Compound  Symmetry  System  Functional  Remark  Result  measured
orthorhombic In$_3$Cd$_7$O$_2$  No. 65  -  mBEEF  -  N(E) within ~0.4 eV of E$_F$ 0.270 states/eV per atom  -
orthorhombic NbTiGe$_2$Si$_2$  No. 22  -  r2SCAN+SOC  -  volume 15.1 Å3/atom  -
C8H10N2  P21/c  -  rVV10  -  harmonic average of the effective mass of holes over crystal directions 1.662 m_e  -
monoclinic Al$_7$P$_6$Sb  No. 8  at 1 GPa  hybrid DFT (HSE06)  -  calculated electronic band gap 1.17 eV  -
tetragonal CoHf$_4$P  No. 124  -0.75% uniaxial strain along [001]  DFT (r2SCAN)  -  lattice parameter along the a axis 6.304 angstrom; c 5.328 angstrom; mass per unit volume 12.61 g/cm3; average nearest-neighbor distance 2.664 angstrom; d$_{min}$(Hf–first shell) 2.665 angstrom; distance from hafnium to the furthest atom in its first coordination sphere 3.418 angstrom  -
monoclinic GaSr$_2$Se$_4$  No. 14  -  TASK  -  harmonic average of the effective mass of holes over crystal directions 1.781 m_e  -
orthorhombic InSc$_3$YN$_5$  No. 44  -  BEEF-vdW  -  conduction-band effective mass 0.33 m_e  -
tetragonal AlHg$_2$LiSe$_4$  No. 82  -  hybrid DFT (HSE06)  -  ΔE$_f$ -0.77 eV/atom  -
orthorhombic C$_2$N$_2$Se$_3$  No. 62  at 2 GPa  DFT (LDA)  -  volume 17.4 Å3/atom  C2N2Se3 (Pnma) at ambient pressure: volume 21.99 Å³/atom (diffraction)
orthorhombic C$_4$H$_6$O$_2$  No. 43  -  rVV10  -  calculated electronic band gap 4.54 eV  -
tetragonal InPd$_5$Sb  No. 123  -  PET-OMAD-S (machine-learned potential)  -  lowest optical-branch frequency at the BZ center (negative for an imaginary mode) 94.53 cm^-1  -
orthorhombic MnK$_2$F$_4$  No. 69  -  DFT-PBEsol  -  ΔE$_f$ -2.55 eV/atom  -
CuTi2Te4  C2/m  -  PET-OMat-S (machine-learned potential)  -  Voigt–Reuss–Hill shear modulus 23.47 GPa; Hill Young's modulus E$_H$ 60.52 GPa; Poisson's ratio (Voigt–Reuss–Hill average) 0.289; speed of sound (longitudinal, polycrystalline) 3.470 km/s; speed of sound (shear waves, polycrystal) 1.889 km/s; Θ$_D$ (elastic) 217.0 K  -
MnNi14Sn  P4/mmm  -  MACE-MPA-0 (machine-learned potential)  without LO-TO splitting  highest phonon wavenumber at q = 0 (without LO–TO splitting) 285 cm^-1  -
cubic SnHf$_3$  No. 221  -  DFT-PBEsol  -  N(E) within ~0.2 eV of E$_F$ 0.997 states/eV per atom; mean magnitude of the group velocity on the Fermi surface 3.146 10⁵ m/s; Voigt–Reuss–Hill shear modulus 52.21 GPa; Hill Young's modulus E$_H$ 136.8 GPa; C$_{11}$ 152.6 GPa; C$_{12}$ 103.6 GPa  -
Ag8Ge  I4/mmm  on the lattice of Pd8Ge  PET-MAD-S 1.6 (machine-learned potential)  -  Voigt–Reuss–Hill shear modulus 57.10 GPa; Hill Young's modulus E$_H$ 156.2 GPa; C$_{11}$ 301.2 GPa; C$_{12}$ 115.2 GPa; C$_{13}$ 176.7 GPa; C$_{33}$ 232.6 GPa  -
tetragonal Ni$_2$PdSi$_6$  No. 139  -  MACE-MPA-0 (machine-learned potential)  without LO-TO splitting  highest phonon wavenumber at q = 0 (without LO–TO splitting) 321 cm^-1  -
RbCuInF6  P-31c  -  DFT-PBEsol  -  ΔE$_f$ -2.23 eV/atom  -
VWFe4  F-43m  -  DFT (r2SCAN)  -  C$_{44}$ 124.8 GPa; largest atomic spin magnetic moment 2.429 Bohr magnetons; Poisson's ratio (Voigt–Reuss–Hill average) 0.254; speed of sound (longitudinal, polycrystalline) 5.865 km/s; speed of sound (shear waves, polycrystal) 3.369 km/s; Θ$_D$ (elastic) 479.7 K  -
monoclinic ZnCdMg$_2$Te$_4$  No. 5  -  PBEsol+D3  -  harmonic average of the effective mass of holes over crystal directions 0.346 m_e; energy relative to the P-4m2 ordering -3.340 meV per atom  -
BaTi2O5  C2/m  -  DFT (r2SCAN)  -  volume 12.8 Å3/atom  volume 12.68 Å³/atom (diffraction)
2H delafossite AlCuO$_2$  -  -  hybrid DFT (HSE06)  -  lattice parameter along the a axis 2.856 angstrom; c 11.31 angstrom; mass per unit volume 5.095 g/cm3; average nearest-neighbor distance 1.877 angstrom; d$_{min}$(Al–first shell) 1.908 angstrom; distance from aluminum to the furthest atom in its first coordination sphere 1.908 angstrom  a = 2.863, c = 11.314 Å (delafossite, 2H); AlCuO2 (delafossite, R-3m): density 5.06 g/cm³
monoclinic InScO$_3$  No. 10  on the lattice of GaInO3  DFT-PBEsol  -  average nearest-neighbor distance 1.949 angstrom; average Sc-site bond length (4 nearest neighbors) 1.967 angstrom  -
tetragonal Pt$_6$CoCr  No. 99  +1% biaxial strain in the (001) plane  PET-OMat-S (machine-learned potential)  -  strain energy E$_s$ 1.987 meV per atom; direction-averaged in-plane stress σ$_{ip}$ (positive for tension) 2.145 GPa  -
hexagonal PdLa$_2$As$_2$  No. 194  -  PET-OMAD-S (machine-learned potential)  -  ΔE$_f$ -1.36 eV/atom  -
orthorhombic Co$_5$MoNb$_6$  No. 71  -  DFT (r2SCAN)  -  ΔE$_f$ -0.13 eV/atom  -
monoclinic Ga$_2$B$_3$N$_5$  No. 8  +0.75% biaxial strain in the (010) plane  hybrid DFT (HSE06)  -  volume 7.9 Å3/atom  -
monoclinic Sn$_2$InCu$_8$  No. 12  -  rev-vdW-DF2  -  N(E) within ~0.4 eV of E$_F$ 0.295 states/eV per atom  -
tetragonal MoTa$_5$Si$_2$  No. 115  -  mBEEF  -  volume 15.7 Å3/atom  -
cubic NCl  No. 225  -  rMGGAC  -  N(E) within ~0.2 eV of E$_F$ 0.538 states/eV per atom; mean magnitude of the group velocity on the Fermi surface 11.73 10⁵ m/s  -
cubic InFe$_3$  No. 223  -  DFT (r2SCAN)  -  magnetization M 1.98 Bohr magnetons per atom  -
orthorhombic CoLaO$_3$  No. 74  -  DFT (r2SCAN)  -  magnetization M 0.40 Bohr magnetons per atom  CoLaO3 (phase not stated): saturation moment per atom 0.14 μB (film, 10 K, epitaxially strained on LSAT(111))